First-principles data

According to PBEsol, lithium aluminum disulfide (space group R3m) has an a-axis length of 3.750 Å and a lattice parameter c of 19.17 Å.
According to PBEsol, B2 AlIr has an a-axis length of 2.993 Å. Experimentally, it has a = 2.983 Å (CsCl type).
At the PBEsol level, Pb replacing In in Ga₅In₂P₇ (space group Imm2) (site fraction 1/4) shows an a-axis length of 3.931 Å, a unit cell dimension b of 28.00 Å, a lattice parameter c of 5.552 Å, an average distance from the impurity site to the 4 nearest atoms of 2.670 Å and a relative variation of the volume per atom of 1.442 %.
At the PBE level, Ge3C (space group Cm) shows an a-axis length of 12.10 Å, a unit cell dimension b of 3.660 Å, a lattice parameter c of 10.56 Å and a cell angle beta (conventional cell) of 115.1 deg.
At the PBE level, Se replacing Sb (3-fold site) in InB₃P₂Sb₂ (space group Pm) (Se doping level: 12.5%) shows an a-axis length of 5.496 Å, a unit cell dimension b of 3.322 Å, a lattice parameter c of 8.329 Å, an average distance from the impurity site to the 2 nearest atoms of 2.018 Å and a relative variation of the volume per atom of -0.367 %.
At the PBEsol level, full-Heusler SnRh₂Mn shows an a-axis length of 6.219 Å, a crystallographic density Dx of 10.48 g/cc, a mean NN distance of 2.693 Å and a shortest nearest-neighbor distance of 2.693 Å. Measurements on it find a = 6.242 Å (diffraction).
According to PBEsol, a nanosheet of BiSb₃Se₄Te₂ has an a-axis length of 4.104 Å, a unit cell dimension b of 7.122 Å and a z_max − z_min of the atomic positions of 7.179 Å.
According to PBEsol, Zr replacing Al in AlGaO₃ (space group R32) (site fraction 1/8) has an a-axis length of 4.968 Å, a lattice parameter c of 13.37 Å, an average distance from the impurity site to the 6 nearest atoms of 2.091 Å and a relative variation of the volume per atom of 4.284 %.
According to LDA, C54 titanium digermanide (space group Fddd) has an a-axis length of 4.949 Å, a unit cell dimension b of 8.452 Å, a lattice parameter c of 8.651 Å, a crystallographic density Dx of 7.090 g/cc, a mean NN distance of 2.585 Å and a shortest nearest-neighbor distance of 2.585 Å. As measured, it has a = 8.611, b = 5.031, c = 8.789 Å (powder XRD, on the paper's own axes) and a density of 6.69 g/cm³ (TiSi2 type, X-ray).
According to PBEsol, Hg₄SeS₃ (space group P4̄3m) has an a-axis length of 5.953 Å.
At the LDA level, ZrHf₃O₈ (space group P4̄m2) shows an a-axis length of 3.542 Å and a lattice parameter c of 10.18 Å.
According to PBEsol, Ga₂AlInAs₃Sb (space group P1) has an a-axis length of 4.163 Å, a unit cell dimension b of 7.213 Å and a lattice parameter c of 7.220 Å.
At the PBE level, Sb at a substitutional site in lonsdaleite elemental silicon (site fraction 1/36) shows an a-axis length of 3.880 Å, a lattice parameter c of 6.361 Å, an average distance from the impurity site to the 4 nearest atoms of 2.588 Å and a relative variation of the volume per atom of 1.488 %.
At the PBE level, TiWAl6 (space group C2/m) shows an a-axis length of 9.278 Å, a unit cell dimension b of 3.801 Å and a lattice parameter c of 7.674 Å.
At the LDA level, FeB-type hafnium monosilicide shows an a-axis length of 6.783 Å, a unit cell dimension b of 3.732 Å, a lattice parameter c of 5.170 Å, a crystallographic density Dx of 10.48 g/cc, a mean NN distance of 2.552 Å and a shortest nearest-neighbor distance of 2.437 Å. In experiments on it, a = 6.889, b = 3.772, c = 5.223 Å (diffraction, on the paper's own axes) and the density is 10.27 g/cm³ (FeB type).
At the PBEsol level, a (001) thin film of indium metal (ca. 7 Å thick) shows an a-axis length of 3.723 Å, a mean NN distance of 3.185 Å and a z_max − z_min of the atomic positions of 5.379 Å.
At the PBEsol level, Co replacing Cu in copper(II) aluminate (space group I4₁/amd) (site fraction 1/4) shows an a-axis length of 5.713 Å, a lattice parameter c of 8.107 Å, an average distance from the impurity site to the 4 nearest atoms of 1.906 Å and a relative variation of the volume per atom of 0.087 %.
According to PBE, rock-salt columbium carbide (space group Fm3̄m) has an a-axis length of 4.476 Å, a crystallographic density Dx of 7.770 g/cc, a mean NN distance of 2.238 Å and a shortest nearest-neighbor distance of 2.238 Å. When it is measured, a = 4.471 Å (NaCl type, powder, 301 K, X-ray diffraction) and the density is 7.8 g/cm³ (298 K).
At the PBEsol level, scheelite-type zirconium orthogermanate shows an a-axis length of 4.872 Å, a lattice parameter c of 10.52 Å, a crystallographic density Dx of 6.059 g/cc, a mean NN distance of 1.849 Å and a shortest nearest-neighbor distance of 1.793 Å. Measurements on it find a = 4.87, c = 10.57 Å (scheelite type).
According to PBEsol, B substituting for C in TaMoCN (space group R3m) (1 in 7) has an a-axis length of 3.107 Å, a lattice parameter c of 15.33 Å, an average distance from the impurity site to the 6 nearest atoms of 2.202 Å and a relative variation of the volume per atom of 0.334 %.
At the PBE level, Fe replacing Mg in ZnMgSe₂ (space group P4̄m2) (Fe doping level: 12.5%) shows an a-axis length of 4.123 Å, a lattice parameter c of 5.878 Å, an average distance from the impurity site to the 4 nearest atoms of 2.467 Å and a relative variation of the volume per atom of -0.997 %.
At the PBE level, ScYSi₂O₇ (space group C2) shows an a-axis length of 6.748 Å, a unit cell dimension b of 8.768 Å and a lattice parameter c of 4.731 Å.
At the PBEsol level, a sheet of Ga8Se7S shows an a-axis length of 7.462 Å and a z_max − z_min of the atomic positions of 4.837 Å.
At the PBEsol level, Hf substituting for Sc (site 1 of 2) in Sc2GaAlO6 (space group R3) (1 in 8) shows an a-axis length of 5.134 Å, a lattice parameter c of 13.73 Å, an average distance from the impurity site to the 6 nearest atoms of 2.086 Å and a relative variation of the volume per atom of 0.820 %.
According to PBEsol, C substituting for N (next to 4 Hf and 2 Ti) in Hf2ZrTiN4 (space group Pmmm) (12.5% C) has an a-axis length of 3.154 Å, a unit cell dimension b of 4.462 Å, a lattice parameter c of 6.319 Å, an average distance from the impurity site to the 6 nearest atoms of 2.184 Å and a relative variation of the volume per atom of 1.087 %.
At the PBE+D3(BJ) level, Bi replacing Se (site 2 of 4) in MoSSe (space group P3m1) (site fraction 1/12) shows an a-axis length of 3.205 Å, a lattice parameter c of 25.11 Å, an average distance from the impurity site to the 3 nearest atoms of 2.893 Å and a relative variation of the volume per atom of 1.115 %.
According to PBE, Bi replacing Cd in HgCdSTe (space group Pmm2) (site fraction 1/8) has an a-axis length of 4.535 Å, a unit cell dimension b of 4.470 Å, a lattice parameter c of 6.304 Å, an average distance from the impurity site to the 4 nearest atoms of 2.899 Å and a relative variation of the volume per atom of 1.893 %.
According to PBEsol, Al replacing Si (site 1 of 8) in Sn₃Si₄ (space group R3m) (Al doping level: 12.5%) has an a-axis length of 4.112 Å, a lattice parameter c of 74.46 Å, an average distance from the impurity site to the 4 nearest atoms of 2.610 Å and a relative variation of the volume per atom of 1.079 %.
According to LDA, Cd5STe4 (space group R3m) has an a-axis length of 4.452 Å, a lattice parameter c of 54.52 Å, a crystallographic density Dx of 5.879 g/cc, a mean NN distance of 2.694 Å and a shortest nearest-neighbor distance of 2.499 Å.
According to PBEsol, a sheet of AlTaTe4 has an a-axis length of 3.593 Å, a unit cell dimension b of 6.894 Å, a mean NN distance of 2.759 Å, a z_max − z_min of the atomic positions of 3.483 Å and a mean interatomic distance between tantalum and its 6 nearest neighbouring atoms of 2.780 Å.
According to PBE+D3(BJ), Bi substituting for Se in β-GaSe (space group P63/mmc) (25% Bi) has an a-axis length of 3.761 Å, a lattice parameter c of 16.69 Å, an average distance from the impurity site to the 3 nearest atoms of 2.812 Å and a relative variation of the volume per atom of 4.106 %.
At the LDA level, wurtzite boron nitride shows an a-axis length of 2.527 Å, a lattice parameter c of 4.181 Å, a crystallographic density Dx of 3.565 g/cc, a mean NN distance of 1.551 Å and a shortest nearest-neighbor distance of 1.551 Å. Experiment gives it a = 2.56, c = 4.23 Å (wurtzite) and a density of 3.48 g/cm³ (wurtzite, 300 K).